Simulation summary

## MoSn3O8 [Immm]
LAK results
computed bandgap: 0.0 eV

## V2C (divanadium carbide) [P-3m1], (10-10) facet, thickness t = 5.0 Å
GGA-PBEsol results
computed bandgap: 0.0 eV
experiment: bulk VC0.5 (alloy, orthorhombic, Pbcn): band gap = 0 eV (a metal, no gap)

## InAl2As2Sb [Imm2], (010) surface, 8.5 Å film
HSE06@PBE results
computed bandgap: 1.1 eV

## In6TeS5, sheet
HSEsol results
computed bandgap: 2.7 eV

## B2NP [R3m]
HSE results
computed bandgap: 1.0 eV

## Sn4Cu3Au [C2/m], (010) facet, thickness t = 8.4 Å
r²SCAN results
computed bandgap: 0.0 eV

## Sn3ZnO4 [Pmm2]
PBE0@PBE results
computed bandgap: 1.6 eV

## Ga2Tl2SeTe2S [Pm]
HSE results
computed bandgap: 0.8 eV

## SrCaGe [Pnma]
HSE06@PBE results
computed bandgap: 0.9 eV

## SnGeBi3SbTe8 [Cm]
HSE06@PBE results
computed bandgap: 0.3 eV

## NaSi2N3 [Cmc21]
GGA-PBEsol results
computed bandgap: 4.2 eV

## AlSc3Y2N6 [Cm]
GGA-PBE results
computed bandgap: 0.3 eV

## Zn3Hg2S4Se [Imm2], (010) facet, thickness t = 5.9 Å
r²SCAN+D4 results
computed bandgap: 1.4 eV

## Sb2S3 (antimony(III) sulfide) [R-3m], nanosheet, 2 monolayers
LDA (VWN) results
computed bandgap: 0.4 eV
experiment: bulk Sb2S3 (stibnite, Pnma): band gap = 1.72 eV

## hexagonal chromium disilicide, (0001) facet, thickness t = 12.6 Å
r²SCAN results
remark: doubtful
computed bandgap: 0.0 eV
experiment: bulk CrSi2 (P6222): band gap = 0.3 eV (300 K)

## stishovite (silicon dioxide) [P4_2/mnm], (100) facet, thickness t = 4.2 Å
HSE06@PBE results
computed bandgap: 6.6 eV
experiment: bulk SiO2 (P42/mnm): optical gap = 8.75 eV (single crystal, 290 K, optical absorption threshold)